Computed values

formula; space group; case; lab value; functional; result
AuSbAsBr; P3m1; at 2 GPa; -; DFT (PBE); density of electronic states g(E) within roughly 0.4 eV on either side of the Fermi level 0.466 states/eV per atom
AsNbO4; P-1; -; -; DFT (r2SCAN); "min. optical phonon freq. at Γ (imag. as negative) 68.58 cm⁻¹; direction-averaged optical dielectric constant 4.839; directionally averaged long-wavelength refractive index 2.200"
Ga2AlN3; P63mc; -; Ga2AlN3 (alloy, P63mc): band gap 4.09 eV (film, photoluminescence peak); PBE0@PBE; calculated band-gap energy 4.50 eV
In2PAs; P-4m2; -; -; PBEsol+D3; calculated band-gap energy 0.20 eV
zirconium silicate; F-43m; -; ZrSiO4 (I41/amd): volume 10.88 Å³/atom (diffraction); DFT (PBEsol); cell volume per atom 23.4 Å³/atom
Ge5Si; P3m1; at 1.5 GPa; -; DFT (PBE); cell volume per atom 22.9 Å³/atom
SnCdSSe; R3m; -; -; DFT (r2SCAN); calculated Eg^dir 1.438 eV
Fe3Pd; C2/m; -; -; EAM (force field); min. optical phonon freq. at Γ (imag. as negative) 80.36 cm⁻¹
ScB3N4; R3m; at 3 GPa; -; DFT (PBE); "length of lattice vector a 2.726 angstrom; c lattice constant 28.38 angstrom; density 3.638 g/cm^3; mean nearest-neighbour distance 1.615 angstrom; avg. NN distance at the Sc site (4 neighbors) 1.992 angstrom"
GeSbSe; Pnna; -1.5% biaxial strain in the (001) plane; -; PBE+D3(BJ); "largest Se–ligand distance in the first coordination shell 2.401 angstrom; strain along the (001) plane normal 1.874 %"
Mg4TeSe3; P-43m; -; -; DFT (PBEsol); heat of formation -1.10 eV per atom
Sr4SeS3; Pm-3m; -; -; WC; cell volume per atom 27.5 Å³/atom
molybdenum mononitride; I4/mmm; -; -; DFT (PBE); "density of electronic states g(E) within roughly 0.2 eV on either side of the Fermi level 0.476 states/eV per atom; mean Fermi velocity ⟨vF⟩ 4.632 10⁵ m/s"
TaNbTiN3; Amm2; -; -; DFT (PBEsol); cell volume per atom 10.3 Å³/atom
TiTaNb5N7; I4mm; +2.4% shear strain between [001] and [100]; -; DFT (r2SCAN); calculated band-gap energy 0.00 eV
Ni4AgCuSb2; Pm; -; -; DFT (PBE); cell volume per atom 14.7 Å³/atom